With HSE06, we obtain for HgSnGeAsP (Pm) a magnetization M of 0.00 μB per atom.
With PBEsol, we obtain for Ti2V (I4/mmm) a shear modulus of elasticity of 28 GPa and an elastic modulus (E) of 79 GPa.
Calculations on zincblende ZnS with DD-RSH-CAM with spin-orbit coupling yield a calculated energy band gap of 4.10 eV. Experimentally, ZnS (F-43m) has a band gap of 3.6 eV (sphalerite).
Calculations on B1 LaAs with r²SCAN with spin-orbit coupling yield a r2SCAN+SOC band gap of 0.00 eV.
Calculations on KCu4Se3 (P4/mmm) with r²SCAN with the coupling to phonons yield a Sommerfeld coefficient γ (r2SCAN, SOC-corrected where applicable) of 9.47 mJ/(mol K²).
Calculations on Ba2NdAlO5 (P21) with HSE06 (remark: 4f levels left out) yield a calculated energy band gap of 5.37 eV.
Calculations on Er2GeO5 (P21/c) with r2SCAN yield a V/N of 13.1 Å³/atom.
With G0W0@r²SCAN, we obtain for chalcopyrite MgSiAs2 (I-42d) a calculated G0W0 band gap to which the spectrum is shifted of 2.09 eV and a bandgap calculated with G0W0 of 2.09 eV. When MgSiAs2 (I-42d) is measured, the band gap is 1.83 eV.
With Boltzmann equation in PET-MAD, on a structure that the potential relaxed and DFT didn't, we obtain for Li2Mg2W2O9 (P-3c1) (temperature: 300) a mean phonon thermal conductivity κ_ph at 300 K from the Peierls-Boltzmann equation with a learned interatomic potential of 2.96 W/m-K, a lattice thermal conductivity along the most conductive direction at 300 K from the Boltzmann transport equation with a machine-learned potential of 3.22 W/m-K, a lattice contribution to the thermal conductivity at 300 K, minimized over direction (Boltzmann equation, ML interatomic potential) of 2.44 W/m-K, a lattice thermal conductivity anisotropy ratio κ_max/κ_min at 300 K (BTE, machine-learned potential) of 1.32, a MLIP-BTE average κ_lat at 300 K with no isotope scattering of 3.02 W/m-K and a MLIP-BTE average phonon linewidth normalized by frequency at 300 K of 3.35 %.
With r2SCAN, we obtain for the (100) Pb2In3Br7 surface (Cmc21) (remark: perhaps lowered by a distortion) a specific surface energy of 0.15 J/m2.
Calculations on Tc2Si (Pnma) with r2SCAN yield a bulk modulus B of 244 GPa.
Calculations on Ti3Sn7O20 (Cmmm) with G0W0@r²SCAN (with r²SCAN's spin-orbit coupling added) yield a calculated G0W0+SOC direct band gap of 3.34 eV.